Simulation summary

| Compound | Symmetry | System | Method | Remark | Result | experiment |
|---|---|---|---|---|---|---|
| Mg2Co3O5 | I-4m2 | at 12 GPa | PET-OMat-S (machine-learned potential) | - | cell volume per atom 11 Å³ per atom | - |
| FeMn2CSn | P4/mmm | - | LDA | - | mean density of states in a window of roughly ±0.2 eV centred on EF 1.034 states/eV per atom; degree of spin polarisation around EF -41.88 %; max. atomic spin moment ms 1.081 μ_B | - |
| 4H-SiC | - | -1.6% biaxial strain in the (0001) plane | GGA-PBEsol | - | lowest optical-branch frequency at the BZ center (negative for an imaginary mode) 188.0 cm^-1; ⟨ε∞⟩ 7.157 | unstrained SiC (4H, P63mc): electronic permittivity 6.78 (along c) |
| ZrAl2 | Fddd | - | rSCAN | - | mean density of states in a window of roughly ±0.2 eV centred on EF 0.747 states/eV per atom | - |
| MgGa2Sb2 | R-3m | - | MACE-MPA-0 (machine-learned potential) | - | cell volume per atom 27 Å³ per atom | - |
| Li6CS | P-6m2 | +1.5% biaxial strain in the (0001) plane | r²SCAN | - | mean density of states in a window of roughly ±0.2 eV centred on EF 0.086 states/eV per atom | - |
| CrOCl | - | 2D sheet | GGA-PBE | - | calculated bandgap 0.7 eV | - |
| W2SSe2Te | P3m1 | P3m1 order with 9% unlike pairs | HSEsol | doubtful: a label or description may not fit the structure that was computed | calculated bandgap 1.0 eV | - |
| Cd2SSe | Pmc21 | - | HSE06 | - | calculated bandgap 1.9 eV | - |
| Ni3Fe | I4/mmm | +1.5% uniaxial strain along [110] | EAM (force field) | - | cell volume per atom 11 Å³ per atom | unstrained Ni3Fe (Pm-3m): volume 11.14 Å³/atom (diffraction) |
| Y2AlBN4 | Cm | at 10 GPa | MACE-MPA-0 (machine-learned potential) | - | cell volume per atom 12 Å³ per atom | - |
| RbBe2BO3F2 | R32 | - | GGA-PBEsol | - | ΔHf -2.9 eV/atom | - |